First-principles data

At the Stillinger-Weber (force field) level, Hg2SSe (space group P-4m2) (remark: without LO-TO splitting) shows a top zone-centre optical mode of 338 1/cm.
According to GFN1-xTB (tight binding), WMoS2Se2 (space group P-6m2) (remark: doubtful: it relaxed to a cell whose proportions differ from the given one's by over 8%; without LO-TO splitting) has a top zone-centre optical mode of 398 1/cm.
At the DFT (LDA) level, Al6PAs3Sb2 (space group Pmm2) (+2.4% uniaxial strain along [010]) shows a strain energy per atom of 4.018 meV atom⁻¹ and a uniaxial stress (+ tensile, − compressive) of 2.248 GPa.
According to HSE06@PBE, a sheet of InCl has a computed minimum direct band gap of 3.536 eV.
At the DFT-PBE level, SrKBr3 (space group P4/mbm) shows a volume of 40.0 A^3/atom.
At the PET-OMat-S+D3(BJ) (machine-learned potential) level, MoWS3Se (space group P3m1) (-1.5% uniaxial strain along [1-100]) shows a strain energy per atom of 2.689 meV atom⁻¹ and a uniaxial stress (+ tensile, − compressive) of -3.146 GPa.
According to optB88-vdW, HfSSe (space group P3m1) has a volume of 23.9 A^3/atom.
According to DFT-PBEsol, Ga5P4As (space group R3m) (at 0.5 GPa) has a volume change of -0.592 %.
At the DFT-r2SCAN level, HfMgO3 (space group Cm) shows a CBM effective mass of 1.65 mₑ.
According to DFT (LDA), CaMg14Ta (space group P-6m2) has a volume of 21.6 A^3/atom.
According to rigid-ion Morse (force field), cassiterite (SnO2) (+2.25% shear strain between [100] and [001]) has a strain energy per atom of 2.371 meV atom⁻¹ and a shearing stress (τ) of 2.820 GPa.
At the DFT-PBE level, ZnLi (space group R-3m) shows a D(E) averaged from about 0.2 eV below to about 0.2 eV above EF of 0.331 states/eV per atom.
According to DFT (LDA), VBrCl (space group Cm) has a maximum local spin moment of 2.338 μB.
At the PET-OMat-S (machine-learned potential) level, Al2AgCo (space group P4/mmm) (-3% biaxial strain in the (001) plane) (remark: without LO-TO splitting) shows a top zone-centre optical mode of 305 1/cm.
At the optB88-vdW level, TaYBr7Cl (space group P1) (+2.4% biaxial strain in the (100) plane, other dimensions held) (remark: doubtful) shows a CBM effective mass of 1.98 mₑ.
According to DFT (LDA), a sheet of WSSe has an in-plane ⟨Y2D⟩ of 141.3 N/m.
Experimentally, AlSb (zincblende, F-43m) has a smallest direct gap of 2.3 eV (295 K, critical point E0, electroreflectance). According to PBE+D3(BJ), wurtzite AlSb has a computed minimum direct band gap of 1.038 eV.
At the DFT-PBEsol level, Ir2Co (space group P-3m1) shows a volume of 13.0 A^3/atom.
According to PBEsol+U, PbZnTe2 (space group P-4m2) (remark: without LO-TO splitting) has a top zone-centre optical mode of 158 1/cm.
According to DFT-r2SCAN, a 2D sheet of MnSb2Se2Te2 has a computed band-gap energy of 0.77 eV.
At the DFT-PBE level, CoCuLi4O4 (space group P2/m) (+1% biaxial strain in the (001) plane, other dimensions held) shows a magnetic moment per atom of 0.20 Bohr magnetons per atom.
At the SevenNet-l3i5 (machine-learned potential) level, AgNaCl2 (space group P4/mmm) (+1.6% biaxial strain in the (110) plane) shows a volume of 22.8 A^3/atom.
At the DFT-PBEsol level, rosiaite-type SrSb2O6 (-3% uniaxial strain along [0001], other dimensions held) shows a CBM effective mass of 0.40 mₑ.
At the DFT-r2SCAN level, Pd2Pt2GeSi3 (space group Pm) shows a D(E) averaged from about 0.2 eV below to about 0.2 eV above EF of 0.267 states/eV per atom.
Experiment gives TaDyO4 (P2/c) a = 5.129 Å (300 K, synchrotron powder XRD, on the paper's own axes). According to DFT-PBEsol, TaDyO4 (space group P2/c) (remark: not the ground state) has an a-axis length of 5.119 Å, a b-axis lattice constant of 5.434 Å, a lattice parameter c of 5.302 Å, a density of 9.244 g/cc, an average nearest-neighbor distance ⟨dNN⟩ of 1.981 Å and a lattice parameter β (conventional cell) of 96.99 deg.
Experiment gives Bi2MnSr (I4/mmm) an ordered moment of 3.75 μB (single crystal, for Mn, 10 K, single-crystal neutron diffraction). According to DFT-PBEsol, Bi2MnSr (space group P4/nmm) has a maximum local spin moment of 3.718 μB.
According to DFT (LDA), WSeTe (space group P-6m2) has an enthalpy of formation of -0.34 eV/atom.
According to DFT-r2SCAN, NbVO4 (space group Cmmm) (+1% biaxial strain in the (001) plane) has a magnetic moment per atom of 0.33 Bohr magnetons per atom.
According to DFT-r2SCAN, NbNaO3 (space group R3m) (+0.75% biaxial strain in the (0001) plane) has a strain energy per atom of 1.224 meV atom⁻¹ and a mean biaxial stress (tension positive) of 2.081 GPa.
According to r2SCAN+rVV10+SOC, a 2D sheet of PbO (+3% biaxial strain in its plane) has a strain energy per atom of 13.37 meV atom⁻¹ and an average in-plane stress (tensile positive) of 1.725 N/m.
According to DFT-PBE, MgCN2 (space group R-3m) has a CBM effective mass of 0.95 mₑ.
At the rigid-ion Morse (force field) level, ZnMgO2 (space group P-3m1) (+1.2% uniaxial strain along [11-20]) (remark: without LO-TO splitting) shows a top zone-centre optical mode of 715 1/cm.